Q: What does r²SCAN give for hexagonal ordered Li3As0.5P0.5 in P-6m2?
A: The single-crystal elastic constant C33 is 99.61 GPa, the single-crystal elastic constant C44 is 23.72 GPa, the Poisson's ratio (Voigt–Reuss–Hill average) is 0.164, the longitudinal wave speed c_L in a polycrystal is 6.469 km s⁻¹, the shear sound speed (polycrystalline) is 4.101 km s⁻¹ and the Debye temperature Θ_D from the average sound velocity is 539.0 K.

Q: What does rev-vdW-DF2 give for tetragonal CsF5Pb2 in I4/mmm?
A: The single-crystal elastic constant C33 is 32.54 GPa, the single-crystal elastic constant C44 is 0.86 GPa and the Poisson's ratio (Voigt–Reuss–Hill average) is 0.375.

Task: estimate the GGA-PBEsol result for hexagonal Al2HfNi4Sc in P-6m2.
Answer: single-crystal elastic constant C33 214.1 GPa, single-crystal elastic constant C44 54.64 GPa, Poisson's ratio (Voigt–Reuss–Hill average) 0.327, longitudinal wave speed c_L in a polycrystal 5.463 km s⁻¹, shear sound speed (polycrystalline) 2.771 km s⁻¹ and Debye temperature Θ_D from the average sound velocity 382.7 K

Q: What does GGA-PBEsol give for Ag4Cu3Al in I4/mmm (on the lattice of Pt4Cu3Al)?
A: The single-crystal elastic constant C33 is 191.4 GPa, the single-crystal elastic constant C44 is 101.5 GPa, the Poisson's ratio (Voigt–Reuss–Hill average) is 0.402, the longitudinal wave speed c_L in a polycrystal is 4.917 km s⁻¹, the shear sound speed (polycrystalline) is 1.993 km s⁻¹ and the Debye temperature Θ_D from the average sound velocity is 282.7 K.

Q: What does LDA give for tetragonal CuOY3 in P4/mbm?
A: The single-crystal elastic constant C33 is 175.5 GPa, the single-crystal elastic constant C44 is 45.59 GPa, the Poisson's ratio (Voigt–Reuss–Hill average) is 0.279, the longitudinal wave speed c_L in a polycrystal is 5.195 km s⁻¹, the shear sound speed (polycrystalline) is 2.878 km s⁻¹ and the Debye temperature Θ_D from the average sound velocity is 357.4 K.

Task: estimate the r²SCAN result for hexagonal AuGaHf in P-62m (with the lattice vectors of HfRhGa).
Answer: single-crystal elastic constant C33 206.3 GPa, single-crystal elastic constant C44 87.87 GPa, Poisson's ratio (Voigt–Reuss–Hill average) 0.381, longitudinal wave speed c_L in a polycrystal 4.334 km s⁻¹, shear sound speed (polycrystalline) 1.900 km s⁻¹ and Debye temperature Θ_D from the average sound velocity 250.8 K

Task: estimate the GGA-PBEsol result for tetragonal GaMgPd6 in P4/mmm.
Answer: single-crystal elastic constant C33 202.4 GPa, single-crystal elastic constant C44 75.49 GPa, Poisson's ratio (Voigt–Reuss–Hill average) 0.376, longitudinal wave speed c_L in a polycrystal 4.688 km s⁻¹, shear sound speed (polycrystalline) 2.091 km s⁻¹ and Debye temperature Θ_D from the average sound velocity 287.1 K

Q: What does r²SCAN give for tetragonal Cu4HfSc5 in P4/mmm?
A: The single-crystal elastic constant C33 is 139.7 GPa, the single-crystal elastic constant C44 is 48.52 GPa, the Poisson's ratio (Voigt–Reuss–Hill average) is 0.291, the longitudinal wave speed c_L in a polycrystal is 4.983 km s⁻¹, the shear sound speed (polycrystalline) is 2.703 km s⁻¹ and the Debye temperature Θ_D from the average sound velocity is 341.4 K.

Q: What does GGA-PBEsol give for tetragonal Ga5LuNi in P4/mmm?
A: The single-crystal elastic constant C33 is 174.6 GPa, the single-crystal elastic constant C44 is 41.28 GPa, the Poisson's ratio (Voigt–Reuss–Hill average) is 0.274, the longitudinal wave speed c_L in a polycrystal is 4.367 km s⁻¹, the shear sound speed (polycrystalline) is 2.438 km s⁻¹ and the Debye temperature Θ_D from the average sound velocity is 318.5 K.

Q: What does HISS give for Ni3Ga in I4/mmm?
A: The single-crystal elastic constant C33 is 227.7 GPa, the single-crystal elastic constant C44 is 135.7 GPa, the Poisson's ratio (Voigt–Reuss–Hill average) is 0.350, the longitudinal wave speed c_L in a polycrystal is 5.642 km s⁻¹, the shear sound speed (polycrystalline) is 2.708 km s⁻¹ and the Debye temperature Θ_D from the average sound velocity is 408.4 K.

Q: What does GGA-PBEsol give for tetragonal AlCu4Y5 in P4/mmm?
A: The single-crystal elastic constant C33 is 114.1 GPa, the single-crystal elastic constant C44 is 42.74 GPa, the Poisson's ratio (Voigt–Reuss–Hill average) is 0.283, the longitudinal wave speed c_L in a polycrystal is 4.658 km s⁻¹, the shear sound speed (polycrystalline) is 2.563 km s⁻¹ and the Debye temperature Θ_D from the average sound velocity is 310.2 K.

Q: What does GGA-PBEsol give for tetragonal CaFe4LaSi4 in P4/mmm (with the lattice vectors of CaLaFe4Ge4)?
A: The single-crystal elastic constant C33 is 87.79 GPa, the single-crystal elastic constant C44 is 64.37 GPa, the Poisson's ratio (Voigt–Reuss–Hill average) is 0.175, the longitudinal wave speed c_L in a polycrystal is 5.425 km s⁻¹, the shear sound speed (polycrystalline) is 3.406 km s⁻¹ and the Debye temperature Θ_D from the average sound velocity is 439.8 K.

Task: estimate the r²SCAN result for tetragonal Co2LaZn2 in I4/mmm.
Answer: single-crystal elastic constant C33 164.3 GPa, single-crystal elastic constant C44 40.65 GPa, Poisson's ratio (Voigt–Reuss–Hill average) 0.359, longitudinal wave speed c_L in a polycrystal 4.365 km s⁻¹, shear sound speed (polycrystalline) 2.050 km s⁻¹ and Debye temperature Θ_D from the average sound velocity 268.8 K

Task: estimate the r²SCAN result for Au5NiP in P4/mmm.
Answer: single-crystal elastic constant C33 148.6 GPa, single-crystal elastic constant C44 22.92 GPa, Poisson's ratio (Voigt–Reuss–Hill average) 0.418 and longitudinal wave speed c_L in a polycrystal 3.299 km s⁻¹

Task: estimate the r²SCAN result for NbAsO5 in P4/nmm.
Answer: single-crystal elastic constant C33 116.9 GPa, single-crystal elastic constant C44 44.67 GPa, Poisson's ratio (Voigt–Reuss–Hill average) 0.280, longitudinal wave speed c_L in a polycrystal 6.288 km s⁻¹, shear sound speed (polycrystalline) 3.479 km s⁻¹ and Debye temperature Θ_D from the average sound velocity 490.3 K

Q: What does r²SCAN give for hexagonal FeGa6Ge2 in P-62m (with the lattice vectors of FeAl6Ge2)?
A: The single-crystal elastic constant C33 is 162.9 GPa, the single-crystal elastic constant C44 is 35.80 GPa, the Poisson's ratio (Voigt–Reuss–Hill average) is 0.333, the longitudinal wave speed c_L in a polycrystal is 4.613 km s⁻¹, the shear sound speed (polycrystalline) is 2.307 km s⁻¹ and the Debye temperature Θ_D from the average sound velocity is 307.1 K.

Task: estimate the r²SCAN result for Cd4Ag4Bi3Sb in I4mm.
Answer: single-crystal elastic constant C33 93.61 GPa, single-crystal elastic constant C44 8.20 GPa, Poisson's ratio (Voigt–Reuss–Hill average) 0.424, longitudinal wave speed c_L in a polycrystal 2.781 km s⁻¹, shear sound speed (polycrystalline) 1.011 km s⁻¹ and Debye temperature Θ_D from the average sound velocity 118.4 K

Q: What does GGA-PBEsol give for Sc5AuAg4 in P4/mmm?
A: The single-crystal elastic constant C33 is 120.5 GPa, the single-crystal elastic constant C44 is 49.67 GPa, the Poisson's ratio (Voigt–Reuss–Hill average) is 0.354, the longitudinal wave speed c_L in a polycrystal is 4.318 km s⁻¹, the shear sound speed (polycrystalline) is 2.054 km s⁻¹ and the Debye temperature Θ_D from the average sound velocity is 256.5 K.

Q: What does r²SCAN give for NbPt6Sn in P4/mmm?
A: The single-crystal elastic constant C33 is 315.0 GPa, the single-crystal elastic constant C44 is 60.42 GPa, the Poisson's ratio (Voigt–Reuss–Hill average) is 0.361, the longitudinal wave speed c_L in a polycrystal is 4.290 km s⁻¹, the shear sound speed (polycrystalline) is 2.000 km s⁻¹ and the Debye temperature Θ_D from the average sound velocity is 265.8 K.

Q: What does r²SCAN give for rhombohedral As2AuNa5 in R-3m?
A: The single-crystal elastic constant C33 is 74.69 GPa, the single-crystal elastic constant C44 is 6.83 GPa, the Poisson's ratio (Voigt–Reuss–Hill average) is 0.311, the longitudinal wave speed c_L in a polycrystal is 3.406 km s⁻¹, the shear sound speed (polycrystalline) is 1.783 km s⁻¹ and the Debye temperature Θ_D from the average sound velocity is 207.7 K.

Task: estimate the GGA-PBEsol result for tetragonal CoGeMn in I4mm.
Answer: single-crystal elastic constant C33 231.2 GPa, single-crystal elastic constant C44 92.92 GPa, maximum atom-resolved spin moment 2.145 μ_B, m_L (most magnetic element) 0.013 μ_B, shear sound speed (polycrystalline) 2.567 km s⁻¹ and Debye temperature Θ_D from the average sound velocity 378.7 K
When CoGeMn (hexagonal Ni2In-type, P63/mmc) is measured, the ordered moment is 2.4 μB (for Mn, NMR).

Q: What does GGA-PBEsol give for tetragonal PSc4Se3 in I4/mmm?
A: The single-crystal elastic constant C33 is 189.5 GPa, the single-crystal elastic constant C44 is 35.23 GPa, the Poisson's ratio (Voigt–Reuss–Hill average) is 0.261, the longitudinal wave speed c_L in a polycrystal is 5.806 km s⁻¹, the shear sound speed (polycrystalline) is 3.303 km s⁻¹ and the Debye temperature Θ_D from the average sound velocity is 407.7 K.

Q: What does r²SCAN give for hexagonal CIn2Zr in P6_3/mmc?
A: The single-crystal elastic constant C33 is 175.0 GPa, the single-crystal elastic constant C44 is 25.24 GPa, the Poisson's ratio (Voigt–Reuss–Hill average) is 0.339, the longitudinal wave speed c_L in a polycrystal is 4.390 km s⁻¹, the shear sound speed (polycrystalline) is 2.167 km s⁻¹ and the Debye temperature Θ_D from the average sound velocity is 272.3 K.

Q: What does GGA-PBEsol give for hexagonal Cu3Nb2Ru in P6_3/mmc?
A: The single-crystal elastic constant C33 is 328.5 GPa, the single-crystal elastic constant C44 is 71.00 GPa, the Poisson's ratio (Voigt–Reuss–Hill average) is 0.358, the longitudinal wave speed c_L in a polycrystal is 5.544 km s⁻¹, the shear sound speed (polycrystalline) is 2.605 km s⁻¹ and the Debye temperature Θ_D from the average sound velocity is 364.2 K.